* Zn2TaN3 in Cmc21: HSE06 calculated least direct gap 3.67 eV, calculated band gap with spin-orbit coupling 3.58 eV, density 7.71 g/cm³, energy above competing phases -66 meV/atom; vs lab value: Zn2TaN3 (alloy, P63mc): band gap = 2.4 eV (film, UV-Vis absorption)